Simulation summary

Q: What does PBE+D3(BJ) give for In$_4$Te$_2$SeS (space group P3m1) ((0001) in-plane biaxial strain of -1.5%)?
A: The lattice constant a is 4.081 Å, the lattice constant c is 17.17 Å, the density is 5.536 g/cm³, the mean distance to the nearest neighbour is 2.715 Å, the shortest distance from S to its first shell of neighbours is 2.591 Å and the longest distance from S to its first shell of neighbours is 2.591 Å.

Q: What does PBEsol give for ordered Ta$_{0.25}$Nb$_{0.75}$Co$_2$ (space group R3m) ((0001) in-plane biaxial strain of +1.5%)?
A: The lattice constant a is 4.769 Å, the lattice constant c is 22.79 Å, the density is 10.34 g/cm³, the mean distance to the nearest neighbour is 2.471 Å, the shortest distance from Nb to its first shell of neighbours is 2.711 Å and the longest distance from Nb to its first shell of neighbours is 2.933 Å.

Task: estimate the PBEsol result for Ca$_2$OsH$_6$ (space group Fm$\bar{3}$m).
Answer: lattice constant a 7.149 Å, density 5.026 g/cm³ and mean distance to the nearest neighbour 1.897 Å

Task: estimate the PBE+D3(BJ) result for Ti$_2$N$_2$ClBr (space group Pmm2) ((001) in-plane biaxial strain of -0.75%).
Answer: lattice constant a 3.273 Å, lattice constant b 3.899 Å, lattice constant c 8.054 Å, density 3.862 g/cm³, mean distance to the nearest neighbour 2.164 Å and shortest distance from N to its first shell of neighbours 1.989 Å

Task: estimate the PBE+U result for Sr6Gd2In4O15 (space group C2).
Answer: lattice constant a 17.34 Å, lattice constant b 6.019 Å, lattice constant c 8.612 Å and β of the conventional cell 90.30 °

Task: estimate the PBE result for InGaSb2 (space group P3m1) (at 6 GPa).
Answer: lattice constant a 4.350 Å, lattice constant c 7.230 Å, density 5.998 g/cm³, mean distance to the nearest neighbour 2.643 Å and mean distance from the Sb site to its 4 nearest neighbours 2.682 Å

Task: estimate the PBEsol result for Co$_3$PdSi$_4$ (space group R3) (at 12 GPa).
Answer: lattice constant a 6.221 Å, lattice constant c 7.756 Å, density 7.579 g/cm³, mean distance to the nearest neighbour 2.301 Å, shortest distance from Co to its first shell of neighbours 2.290 Å and longest distance from Co to its first shell of neighbours 2.748 Å

Q: What does PBEsol give for CuTaS3 (space group Pnma) (-1% biaxial strain in the (001) plane)?
A: The lattice constant a is 9.296 Å, the lattice constant b is 3.439 Å, the lattice constant c is 11.80 Å, the density is 6.000 g/cm³, the mean distance to the nearest neighbour is 2.267 Å and the shortest distance from Ta to its first shell of neighbours is 2.300 Å.
Measurements on CuTaS3 (Pnma) find a = 9.49, b = 3.53, c = 11.82 Å (diffraction, on the paper's own axes).

Q: What does r2SCAN give for zirconium germanate (space group R$\bar{3}$m)?
A: The lattice constant a is 6.034 Å, the lattice constant c is 29.27 Å, the density is 2.460 g/cm³, the mean distance to the nearest neighbour is 1.787 Å, the shortest distance from O to its first shell of neighbours is 1.725 Å and the longest distance from O to its first shell of neighbours is 1.954 Å.

Q: What does PBEsol give for ordered Hf$_{0.5}$Ti$_{0.5}$Si$_2$ (space group F222)?
A: The lattice constant a is 4.902 Å, the lattice constant b is 8.393 Å, the lattice constant c is 8.703 Å, the density is 6.284 g/cm³ and the mean distance to the nearest neighbour is 2.579 Å.

Q: What does PBE+D3(BJ) give for WMoP2Br2 (space group P-6m2, hexagonal) (at 2 gigapascals)?
A: The lattice constant a is 3.171 Å, the lattice constant c is 12.05 Å, the density is 7.934 g/cm³, the mean distance to the nearest neighbour is 2.530 Å, the shortest distance from Br to its first shell of neighbours is 2.620 Å and the longest distance from Br to its first shell of neighbours is 2.620 Å.

Q: What does PBE+D3(BJ) give for TiPtS$_4$ (space group P2/m) (at 3 GPa)?
A: The lattice constant a is 5.197 Å, the lattice constant b is 3.458 Å, the lattice constant c is 5.711 Å, the density is 6.010 g/cm³, the mean distance to the nearest neighbour is 2.399 Å and the shortest distance from Ti to its first shell of neighbours is 2.396 Å.

Q: What does PBE+D3(BJ) give for In3Sb3SeTe8 (space group Cm) (+1.6% biaxial strain in the (001) plane)?
A: The lattice constant a is 22.17 Å, the lattice constant b is 4.330 Å, the lattice constant c is 10.87 Å, the density is 6.547 g/cm³, the mean distance to the nearest neighbour is 2.944 Å and the shortest distance from Se to its first shell of neighbours is 2.731 Å.

Q: What does r2SCAN give for SrNbO3 (space group I4/mcm) (at 2.5 GPa)?
A: The lattice constant a is 5.663 Å, the lattice constant c is 8.070 Å, the density is 5.864 g/cm³, the mean distance to the nearest neighbour is 2.149 Å and the mean distance from the Nb site to its 6 nearest neighbours is 2.017 Å.

Q: What does PBEsol give for Ta3CN2 (space group Imm2) (+2% biaxial strain in the (001) plane)?
A: The lattice constant a is 5.936 Å, the lattice constant b is 9.188 Å, the lattice constant c is 5.186 Å, the density is 13.69 g/cm³, the mean distance to the nearest neighbour is 2.094 Å and the shortest distance from C to its first shell of neighbours is 2.083 Å.

Q: What does PBE give for ordered Sr$_{0.5}$Ca$_{0.5}$O (space group R$\bar{3}$m) (at 6 GPa)?
A: The lattice constant a is 3.476 Å, the lattice constant c is 17.09 Å, the density is 4.448 g/cm³, the mean distance to the nearest neighbour is 2.437 Å, the shortest distance from Sr to its first shell of neighbours is 2.511 Å and the longest distance from Sr to its first shell of neighbours is 2.511 Å.